DFT results

formula	symmetry	case	theory	remark	calculated energy band gap [eV]	measured
calcium scandium oxide (Ca3Sc4O9)	R-3	-	M06-SX	-	5.57	-
Al2Tl2SSe3	P3m1	-3% biaxial strain in (0001), no Poisson relaxation	HISS	-	0.25	-
BaHfIrAl intermetallic	F-43m	-	OFR2	doubtful: the gap is so narrow that the bands may be crossed or inverted	0.12	-
KNa2SbSe3S	Cm	-	r2SCANh	-	2.21	-
LiBrF2	P6_3/mmc	-	r2SCAN+D3(BJ)	-	1.07	-
Cs2AcLaSeS3	Pm	-	r²SCAN	-	2.80	-
GeSi7	Pmm2	-	r²SCAN	-	0.72	-
PbTa2O6 (lead metatantalate)	C2/m	-	PBEsol+U	-	2.83	-
Rb2SCl6	Fm-3m	-0.5% uniaxial strain along [111]	WC	-	2.13	-
potassium silver zinc oxide (KAgZn3O4)	Cm	+0.8% (010) biaxial strain	rev-vdW-DF2	-	0.27	-
MoNi intermetallic	Pmma	+6.75% shear, axes [001] and [100]	r²SCAN	-	0.00	-
Ti4C2PS	P-6m2	-	HSEsol	-	0.00	-
MgPt2Ni intermetallic	Cmmm	-	HSE	-	0.00	-
Th2N2ClF	R3m	-	DD-RSH-CAM	-	3.78	-
RbMg2BO3Br2	R32	-	PBEsol0	-	6.35	-
Sc2Te3 (scandium(III) telluride)	C2/c	at p = 4 GPa	HSE	doubtful	0.27	-
coloradoite (mercury telluride)	-	at p = 8 GPa	LDA	-	0.00	HgTe (F-43m) at ambient pressure: band gap = 0.0 eV (300 K)
In2Al5As6Sb	R3m	-1.5% (0001) biaxial strain	vdW-DF3-opt2	-	0.00	-
PbPtS3Te	P3m1	-	PBEsol+SOC	-	0.00	-
scandium zinc rhodium oxide (ScZnRhO4)	Imma	-	evGW0@r2SCAN	-	2.48	-
Hg4S3Se	I4/mmm	cell parameters taken from Cd4S3Se	HSE	-	0.00	-
zirconium vanadium gallium nitride (Zr2VGaN)	Cmc2_1	-	optPBE-vdW	-	0.00	-
NbTa3	P42/mmc	-	r2SCAN+SOC	-	0.00	-
chalcopyrite zinc tin nitride	-	at p = 2.5 GPa	GW (G₀W₀@r2SCAN)	-	1.01	-
Ba3As2P4N8O6	P-1	uniaxial strain ∥ [001]: -2.4%	LDA	-	3.70	-
Ag2HgSnS3Te	Cm	-	HSE	-	0.67	-
RbBaBO3	C2/m	-	r2SCAN+D3(BJ)	-	3.87	-
BeZnSnSiP4	I-4	cell parameters taken from BeCdSnSiP4	LDA	-	0.81	-
AlGa3P2Sb2	C2	-	GGA-PBEsol	-	0.89	-
Mg4Cl3FAt4	I-42m	-	HSE06+D3	-	2.23	-
strontium copper oxide (SrCu3O4)	Cmmm	uniaxial strain ∥ [010]: -1%	GGA-PBEsol	-	0.00	-
wurtzite-derived Zn2PN3	-	uniaxial strain ∥ [100]: +2%	DD-RSH-CAM	-	4.86	unstrained Zn2PN3 (Cmc21): band gap = 3.7 eV (powder, diffuse reflectance)